## LaMn$_{12}$ intermetallic [I4/mmm]
PET-OMat-S (machine-learned potential) results
mean atomic volume: 12.8 Å³/atom

## Cu$_3$AuSn$_6$ intermetallic [R$\bar{3}$m], -2% uniaxial strain along [0001]
PBEsol results
mean atomic volume: 21.0 Å³/atom

## BaCuSn2 [Cmcm]
HSE06 results
mean atomic volume: 27.6 Å³/atom

## HgPbTe$_2$ (mercury lead telluride) [P$\bar{4}$m2]
LDA results
mean atomic volume: 38.4 Å³/atom

## SnO2 [Pbca]
rigid-ion Morse (force field) results
mean atomic volume: 12.4 Å³/atom
experimental value: SnO2 (P42/mnm): volume = 11.92 Å³/atom (diffraction)

## Y$_2$MnS$_4$ (yttrium manganese sulfide) [Fd$\bar{3}$m], +3% uniaxial strain along [001]
PET-OMat-S (machine-learned potential) results
mean atomic volume: 24.6 Å³/atom

## Sr$_2$Cu$_2$O$_5$ (strontium copper oxide) [Pbam]
HSE06 results
mean atomic volume: 12.3 Å³/atom

## Ag$_5$Pd$_3$ intermetallic [P2/m]
N12 results
mean atomic volume: 16.1 Å³/atom

## HfZr$_2$NbS$_8$ (hafnium zirconium niobium sulfide) [I4/mmm]
r2SCAN results
mean atomic volume: 19.8 Å³/atom

## Be$_3$HgSe$_4$ (beryllium mercury selenide) [P$\bar{4}$3m]
SCAN results
mean atomic volume: 19.8 Å³/atom

## FeZn12 [Im-3]
r2SCAN+rVV10 results
mean atomic volume: 14.3 Å³/atom

## Li$_3$SbS$_4$ [I4/mmm]
r2SCAN results
mean atomic volume: 17.6 Å³/atom

## HfCo2Sn [Pm-3m]
LDA results
remark: doubtful
mean atomic volume: 14.4 Å³/atom
experimental value: HfCo2Sn (Fm-3m): volume = 15.03 Å³/atom (diffraction)

## TaRh [P4/nmm]
r2SCAN results
mean atomic volume: 16.0 Å³/atom

## In$_4$SnSb$_2$Se [I$\bar{4}$2m]
PBEsol results
mean atomic volume: 33.6 Å³/atom

## Ag2CdCu3Ga2S8 [P1], at 8 GPa
PET-OMAD-S (machine-learned potential) results
mean atomic volume: 17.9 Å³/atom

## CoInAl$_2$ intermetallic [Cmcm]
r2SCAN+rVV10 results
mean atomic volume: 15.8 Å³/atom

## BaSrIn4O8 [P1]
PBEsol results
mean atomic volume: 15.8 Å³/atom

## CrFe$_2$Ni$_5$ intermetallic [I4/mmm], -2% biaxial strain in the (001) plane
SevenNet-0 (machine-learned potential) results
mean atomic volume: 10.9 Å³/atom

## RuCu$_3$Al$_3$ intermetallic [R3m], +2% uniaxial strain along [11-20]
HISS results
mean atomic volume: 13.7 Å³/atom

## MgCd$_6$ZnS$_8$ (magnesium cadmium zinc sulfide) [P$\bar{4}$2m], at 4 GPa
PET-OMat-S (machine-learned potential) results
mean atomic volume: 23.4 Å³/atom

## YPtP (yttrium platinum phosphide) [P$\bar{6}$m2]
vdW-DF2 results
mean atomic volume: 20.8 Å³/atom

## C6H8Bi8S8 [C2/m], at 3 GPa
rVV10 results
mean atomic volume: 18.4 Å³/atom

## Cu6MoO8 [Pm-3], -1.2% uniaxial strain along [110]
SevenNet-0 (machine-learned potential) results
mean atomic volume: 11.3 Å³/atom

## Cu$_6$GeO$_8$ [Fm$\bar{3}$m], at 6 GPa
PBEsol results
mean atomic volume: 11.9 Å³/atom

## TlHF2 [R-3m]
LDA results
mean atomic volume: 17.5 Å³/atom

## rhombohedral graphite (C), +1% uniaxial strain along [0001]
rev-vdW-DF2 results
mean atomic volume: 8.8 Å³/atom
experimental value: unstrained C (R-3m): volume = 8.74 Å³/atom (diffraction)

## Pt$_8$GaGe$_2$ (platinum gallium germanide) [Immm]
HSE06 results
mean atomic volume: 15.3 Å³/atom

## CrRu$_2$ intermetallic [C2/m]
PBEsol results
mean atomic volume: 12.7 Å³/atom

## Lu$_4$Sn$_3$PbO$_{14}$ (lutetium tin lead oxide) [R$\bar{3}$m]
MACE-MPA-0 (machine-learned potential) results
mean atomic volume: 12.8 Å³/atom

## HfZrSi$_4$C$_6$ [Cm]
SG4 results
mean atomic volume: 11.9 Å³/atom

## C$_7$H$_4$NiO$_2$S$_7$ [C2/c], at 1 GPa
rVV10 results
mean atomic volume: 14.1 Å³/atom
experimental value: C7H4NiO2S7 (C2/c) at ambient pressure: volume = 15.38 Å³/atom (diffraction)